* In$_3$AlP$_3$Bi (space group R3m, rhombohedral): HSE06 calculated bandgap 0.57 eV
* MoO$_2$Br$_2$ (space group Cc, monoclinic): B1WC calculated bandgap 2.22 eV
* Mn2GaGe (space group I4mm): WC calculated bandgap 0.00 eV
* magnesium cadmium telluride Mg$_2$Cd$_3$Te$_5$ (space group I$\bar{4}$m2, tetragonal), uniaxially strained by +1.6% along [100]: PBEsol calculated bandgap 1.21 eV; vs expt.: Cd0.6Mg0.4Te (alloy, F-43m): band gap 2.35 eV (film, 5 K)